Computed values

HSEsol gives tetragonal Al3CuPtRh [No. 139] a density of states within about 0.4 eV of the Fermi level of 0.300 states/eV per atom and a highest zone-centre vibration of the computed cell of 347.4 cm⁻¹.
HSE06 predicts that inverse perovskite La3NSn has a density of states within about 0.4 eV of the Fermi level of 0.544 states/eV per atom and a highest zone-centre vibration of the computed cell of 323.1 cm⁻¹.
r²SCAN gives tetragonal Pb3S8Sn [No. 89] a density of states within about 0.4 eV of the Fermi level of 0.022 states/eV per atom.
In experiments on BFe2 (I4/mcm), the ordered moment is 1.9 μB (tetragonal CuAl2-type, for Fe). GGA-PBEsol gives tetragonal BFe2 a density of states within about 0.4 eV of the Fermi level of 0.873 states/eV per atom, a spin polarisation near the Fermi level of -4.70 % and a largest spin moment on one atom of 1.697 μB.
rVV10 gives monoclinic GeS2Se2Si [No. 12] a density of states within about 0.4 eV of the Fermi level of 0.241 states/eV per atom and a highest zone-centre vibration of the computed cell of 494.2 cm⁻¹.
HSE12s predicts that trigonal C6MoSi4W [No. 156] has a density of states within about 0.4 eV of the Fermi level of 0.218 states/eV per atom.
r²SCAN gives tetragonal GaMnSn [No. 107] (+1.5% biaxial strain in (001), no Poisson relaxation) a density of states within about 0.4 eV of the Fermi level of 0.521 states/eV per atom, a highest zone-centre vibration of the computed cell of 167.6 cm⁻¹ and a largest spin moment on one atom of 4.012 μB.
WC gives LaO [Fm-3m] (remark: doubtful) a density of states within about 0.4 eV of the Fermi level of 0.408 states/eV per atom.
mTASK gives orthorhombic AgC4N4Pt [No. 63] a density of states within about 0.4 eV of the Fermi level of 0.268 states/eV per atom.
BEEF-vdW gives Bi2Sb4As3Se3 [P-1] a density of states within about 0.4 eV of the Fermi level of 0.464 states/eV per atom.
r²SCAN gives rhombohedral Cu3HgIrMg [No. 160] a density of states within about 0.4 eV of the Fermi level of 0.402 states/eV per atom, a highest zone-centre vibration of the computed cell of 311.5 cm⁻¹ and an energy of mixing from Mg2IrCu3 and Hg2IrCu3 in the R-3m structure of -35.23 meV/atom.
vdW-DF2 predicts that orthorhombic Pd4SrZn [No. 65] has a density of states within about 0.4 eV of the Fermi level of 0.544 states/eV per atom and a highest zone-centre vibration of the computed cell of 193.9 cm⁻¹.
HSE06 gives tetragonal Ni2ReTi3 [No. 123] a density of states within about 0.4 eV of the Fermi level of 0.695 states/eV per atom and a highest zone-centre vibration of the computed cell of 334.0 cm⁻¹.
SOGGA gives Ga4Al2N4SbP [Cm] (+3% biaxial strain in the (100) plane, other dimensions held) a density of states within about 0.4 eV of the Fermi level of 0.181 states/eV per atom, an energy relative to the unstrained cell of 24.41 meV/atom and a mean in-plane stress, positive in tension of 8.608 GPa.
OFR2 predicts that Pb5Ge4Si3 [P3m1] (on the lattice of Sn5Ge4Si3) has a density of states within about 0.4 eV of the Fermi level of 0.251 states/eV per atom.
BEEF-vdW predicts that trigonal Hf2N6NbTi3 [No. 164] has a density of states within about 0.4 eV of the Fermi level of 0.436 states/eV per atom.
HSE06 predicts that monoclinic CrFeNb6V4 [No. 12] has a density of states within about 0.4 eV of the Fermi level of 0.818 states/eV per atom and a highest zone-centre vibration of the computed cell of 283.3 cm⁻¹.
LDA gives orthorhombic MoSi8W2Zr [No. 47] a density of states within about 0.4 eV of the Fermi level of 0.235 states/eV per atom.
r2SCAN+SOC gives tetragonal CTaTi [No. 109] a density of states within about 0.4 eV of the Fermi level of 0.574 states/eV per atom.
HSE06 predicts that monoclinic C4Ge2Pb3Sn3 [No. 8] has a density of states within about 0.4 eV of the Fermi level of 0.073 states/eV per atom and an energy of mixing from Pb3C2Ge and Sn3C2Ge in the Imm2 structure of 5.254 meV/atom.
GGA-PBEsol gives AlB2-type B2Nb [No. 191] a density of states within about 0.4 eV of the Fermi level of 0.339 states/eV per atom, a Drude plasma energy (mean over directions) of 8.497 eV, a Drude plasma energy (in the basal plane) of 8.356 eV, a Drude plasma energy (along c) of 8.772 eV, a resistivity times mean free path, ρλ (mean over directions) of 6.070 10⁻¹⁶ Ω m² and a resistivity times mean free path, ρλ (in the basal plane) of 6.197 10⁻¹⁶ Ω m².
rev-vdW-DF2 gives trigonal Mo3S6Te2Ti [No. 156] a density of states within about 0.4 eV of the Fermi level of 0.270 states/eV per atom.
SCAN gives tetragonal AuNi2Sn [No. 139] a density of states within about 0.4 eV of the Fermi level of 0.546 states/eV per atom.
SCAN predicts that hexagonal CSi5 [No. 187] (-2% [1-100] uniaxial strain) has a density of states within about 0.4 eV of the Fermi level of 0.109 states/eV per atom.
optB86b-vdW gives orthorhombic Ge2Ni2Sr [No. 69] a density of states within about 0.4 eV of the Fermi level of 0.628 states/eV per atom.
SG4 predicts that cubic NiSi2 [No. 225] has a density of states within about 0.4 eV of the Fermi level of 0.281 states/eV per atom.
r²SCAN gives CuAl2-type AgIn2 a density of states within about 0.4 eV of the Fermi level of 0.379 states/eV per atom.
LDA gives Pd3Ag2AuO6 [P2/m] a density of states within about 0.4 eV of the Fermi level of 0.366 states/eV per atom.
rev-vdW-DF2 gives orthorhombic Ge2Sc [No. 69] a density of states within about 0.4 eV of the Fermi level of 0.660 states/eV per atom.
GGA-PBEsol predicts that Mo2WRh5 [Amm2] has a density of states within about 0.4 eV of the Fermi level of 0.766 states/eV per atom, a shear modulus (Hill average) of 160.5 GPa, a Young's modulus (Hill average) of 409.9 GPa, a highest zone-centre vibration of the computed cell of 249.8 cm⁻¹, an energy of mixing from Mo3Rh5 and W3Rh5 in the Amm2 structure of -6.172 meV/atom and a Poisson's ratio (Hill average) of 0.277.
r2SCAN+rVV10 gives trigonal Hf2Pt9Ti [No. 164] (ε_biax = -2.25% in the (0001) plane) a density of states within about 0.4 eV of the Fermi level of 0.394 states/eV per atom, an energy relative to the unstrained cell of 27.63 meV/atom and a mean in-plane stress, positive in tension of -13.31 GPa.
r2SCAN+SOC gives orthorhombic RhTi [No. 63] (with the lattice vectors of VRh) a density of states within about 0.4 eV of the Fermi level of 0.821 states/eV per atom.